DFT results

[DFT-PBE] MgZrTa2O8 in Cm, (001) in-plane biaxial strain of +3%: volume = 13.6 Å³/atom
[DFT-PBE] InGa5P3As3 in P3m1, at 4.5 gigapascals: volume = 21.9 Å³/atom
[DFT-PBEsol] Na2PdAgF6 in Fm-3m: volume = 15.4 Å³/atom
[MACE-MPA-0 (machine-learned potential)] sodium lanthanum titanate (NaLaTi2O6) in Cmmm: volume = 11.9 Å³/atom
[PET-MAD-S 1.6 (machine-learned potential)] B2 AgZn: volume = 15.6 Å³/atom; vs measured: volume = 15.72 Å³/atom (diffraction)
[DFT-PBE] Ga5AlN4P2 in Cm, (001) in-plane biaxial strain of +2%: volume = 14.6 Å³/atom
[DFT-PBEsol] spinel CdAl2O4 in Fd-3m: volume = 10.6 Å³/atom
[optB88-vdW] Hg5Se4Te in I-4m2, +0.5% uniaxial strain along [100]: volume = 32.4 Å³/atom
[DFT-PBEsol] GeTiCSn in P3m1: volume = 18.2 Å³/atom
[DFT-PBEsol] LuAuSn in P6_3mc, at 6 gigapascals: volume = 20.8 Å³/atom; vs measured: LuAuSn (F-43m) at ambient pressure: volume = 23.58 Å³/atom (diffraction)
[PBE+D3(BJ)] Mo3ReS5Se3 in P3m1, (0001) in-plane biaxial strain of -1.6%: volume = 17.7 Å³/atom
[DFT-PBEsol] CeHfO4 in C2/c: volume = 12.5 Å³/atom